Calculated properties

When Cs3Ca2H7 (Cmmm) is calculated with r2SCAN+rVV10, the mean atomic volume is 21 Å3/atom.
We ran DFT-r2SCAN on Cu3 Pd2 Pt2 (C2/m) and found that its mean atomic volume is 14 Å3/atom.
When Mg5 Pt6 Sn1 (Cmmm) is calculated with DFT-r2SCAN, the mean atomic volume is 16 Å3/atom.
When Ca3 La1 Te4 (Cmmm) is calculated with r2SCAN+rVV10, the mean atomic volume is 32 Å3/atom.
When Ag1 Np3 O12 Rb4 (Im3̄m) is calculated with r2SCAN+U, the mean atomic volume is 16 Å3/atom.
We ran DFT-r2SCAN on Al2 Au1 Rh1 Ti2 (P6̄m2) and found that its mean atomic volume is 16 Å3/atom.
When Ag1 Cu4 Sc1 (F4̄3m) is calculated with DFT-r2SCAN, the mean atomic volume is 14 Å3/atom.
When RbNiPu2S4 (Cmcm) is calculated with DFT-r2SCAN, the mean atomic volume is 24 Å3/atom.
We ran DFT-r2SCAN on RbCuUS3 (Cmcm) and found that its mean atomic volume is 25 Å3/atom. In experiments on it, the volume is 24.64 Å³/atom (153 K, diffraction).
We ran DFT-r2SCAN on HfTa5C6 (C2/m) and found that its mean atomic volume is 11 Å3/atom.
When Cu1 Ti1 Zn2 (P4/mmm) is calculated with DFT-r2SCAN, the mean atomic volume is 14 Å3/atom.
When C1 Ga2 Ta3 (P4₁32) is calculated with DFT-r2SCAN, the mean atomic volume is 14 Å3/atom.